First-principles data

rhombohedral Ni₃(O₂)₄ in R3̄, element: O, hole: whole by r²SCAN, with a whole hole (remark: may be 1 to 2 eV off in a magnet with no gap) -> O K-edge energy at the first inflection point (full core hole) 533.0 eV, photon energy of the first O K-edge NEXAFS peak (FCH) 533.4 eV, energy of the strongest O K-edge peak (full core hole) 533.4 eV
α-tin(II) tungstate by DFT (r2SCAN) -> volume 13.8 Å³/atom; vs experiment: volume 13.65 Å³/atom (diffraction)
La2Bi2Ti3O12 in I4/mmm by hybrid DFT (HSE06) -> computed smallest direct band-gap energy Eg,dir 3.85 eV, computed Eg^SOC 3.59 eV
orthorhombic BaTm₂Te₄(100) surface in Pnma by DFT (r2SCAN) -> γ_surf 0.43 J/m^2
rhombohedral Er₂CO(101̄4) surface in R3̄m by DFT (r2SCAN) -> molecular H₂ adsorption energy (DFT, r2SCAN) -0.15 eV
monoclinic Ba₃SnO₄ in P2₁/c by DFT (r2SCAN) -> heat of formation -2.47 eV per atom
monoclinic Ta₂NbC₂ in C2/c by DFT (r2SCAN) -> volume 13.0 Å³/atom
HfRhCu2 in F-43m, (110) surface by r²SCAN+rVV10 -> γ_surf 2.02 J/m^2
hexagonal LiYGa₄ in P6̄m2 by r²SCAN+rVV10 -> volume 18.2 Å³/atom; vs experiment: volume 18.48 Å³/atom (diffraction)
tetragonal PbTiO₄ in I4₁md by DFT (r2SCAN) -> volume 12.2 Å³/atom
SrB2S4 in P21/c by hybrid DFT (HSE06) -> computed energy gap 3.79 eV
rhombohedral Mn₂Fe₃W(PO₄)₆ in R3 by r²SCAN+U -> heat of formation -2.29 eV per atom
orthorhombic NaBi₃O₄I₂ in Amm2 by hybrid DFT (HSE06) -> magnetic moment 0.00 Bohr magnetons per atom
tetragonal ordered Mg₀.₂₅Zn₀.₇₅Te in I4̄2m by DFT (r2SCAN) -> volume 29.8 Å³/atom
triclinic ZrBe₈Sn₇As₁₂P₄(021) surface in P1 by DFT (r2SCAN) (remark: may be polar) -> γ_surf 0.94 J/m^2
triclinic Ag₄Hg₃Sn₂Se₉ in P1 by DFT (r2SCAN) -> optical permittivity ε_opt 9.53, wavenumber of the lowest optical phonon at the Γ point 14 cm⁻¹, highest phonon frequency at Γ with the non-analytical term correction 237 cm⁻¹
orthorhombic Ta₂Ge in Pnma by DFT (r2SCAN) -> density ρ 14.28 g cm⁻³, E_hull (compound itself excluded from the hull) 6 meV/atom, E_coh 6.93 eV per atom, DOS(EF) 0.33 per eV per atom
CuSbS3 in R-3, (0001) surface by r²SCAN+rVV10 -> γ_surf 0.18 J/m^2
AgTaO3 in R-3c by DFT (r2SCAN) -> density ρ 9.23 g cm⁻³, E_hull (compound itself excluded from the hull) -1 meV/atom, E_coh 6.07 eV per atom; vs experiment: AgTaO3 (perovskite type): density 9.244 g/cm³ (X-ray cell volume)
hexagonal YCu₂Ga₃(112̄0) surface in P6/mmm by r²SCAN+rVV10 -> γ_surf 1.31 J/m^2
VMoC in P3m1, interstitial B by DFT (r2SCAN) -> M_tot(host cell + one B atom) − M_tot(host cell) 0.00 μ_B
trigonal tungsten hexaazide in P3̄ by r²SCAN+rVV10 -> magnetic moment 0.00 Bohr magnetons per atom
rhombohedral TmNb₂Fe₉ in R3̄m by DFT (r2SCAN) -> modulus of elasticity in shear 90 GPa, Young's modulus 226 GPa
rhombohedral SrCu₂Ga in R3̄m by DFT (r2SCAN) -> modulus of elasticity in shear 28 GPa, Young's modulus 74 GPa